compound	space group	system	lab value	functional	remark	result
O2 Si1	Cc, monoclinic	-	O2 Si1 (phase not stated): band gap = 9.0 eV (300 K)	HSE06@PBE	-	theoretical band gap 7.42 eV
Co1 F6 Pt1	R-3, rhombohedral	-	-	SevenNet-l3i5 (machine-learned potential)	-	lowest optical phonon at the zone centre (negative if imaginary) 101.6 cm⁻¹
ordered In0.5Al0.5P0.75As0.25	R3m, rhombohedral	uniaxially strained by +2% along [0001]	-	DFT-PBEsol	doubtful	static dielectric constant 12.9
Au2 Nb3 Ti3	R32, rhombohedral	-	-	rev-vdW-DF2	doubtful: it includes the strain energy of another functional's geometry	formation energy -0.32 eV per atom
Pd2 Ta5	I4/mmm, tetragonal	-	-	r²SCAN+rVV10	-	formation energy -0.23 eV per atom
Se4 Sn1 Zn2	I-4, tetragonal	at 6 GPa	-	DFT (r2SCAN)	-	lattice constant a 5.428 Å; lattice constant c 10.87 Å; density 5.863 g/cm³; mean distance to the nearest neighbour 2.425 Å; shortest distance from Sn to its first shell of neighbours 2.511 Å; longest distance from Sn to its first shell of neighbours 2.511 Å
Bi1 Cd1 I6 Rb1	P312, trigonal	at 4.5 GPa	-	DFT-PBEsol	-	volume 36.9 Å³ per atom
A15 V3Sn	Pm-3n, cubic	(001)-plane biaxial strain: -0.5%	unstrained V3Sn (Pm-3n): volume = 15.44 Å³/atom (diffraction)	MS1	-	volume 15.0 Å³ per atom
Ba2 Cu1 Ga2 Zn1	P-6m2, hexagonal	-	-	rSCAN	-	density of states within about 0.2 eV of the Fermi level 0.932 states/eV per atom
zinc blende BP	F-43m, cubic	uniaxially strained by +1% along [110]	unstrained BP (F-43m): volume = 11.77 Å³/atom (diffraction)	DFT-PBEsol	-	volume 11.6 Å³ per atom
Cu3 P1 Se4	P-43m, cubic	-	-	AM05+SOC	doubtful: it includes the strain energy of another functional's geometry	formation energy -0.11 eV per atom
Ca2 La1 Ni1 Sr1	P4/mmm, tetragonal	(100)-plane biaxial strain: -0.75%	-	DFT-PBEsol	without LO-TO splitting	highest zone-center phonon 202 cm⁻¹
Ca3 O5 Si1	P-43m, cubic	-	Ca3 O5 Si1 (Cm): volume = 13.36 Å³/atom (diffraction)	DFT (r2SCAN)	-	volume 13.7 Å³ per atom
I2 O2 Pb2 Sr1	C2/m, monoclinic	(001)-plane biaxial strain: +3%	-	optB88-vdW	without LO-TO splitting	highest zone-center phonon 382 cm⁻¹
ordered GaP0.75As0.25	P-43m, cubic	-	-	DFT (r2SCAN)	-	volume 20.8 Å³ per atom
In3 Sc4 Te4 Y1	I4mm, tetragonal	-	-	DFT (r2SCAN)	doubtful: the cell and its end members may not have kept one structure	energy of mixing from YScTe and InScTe in the P4/nmm structure 76.77 meV/atom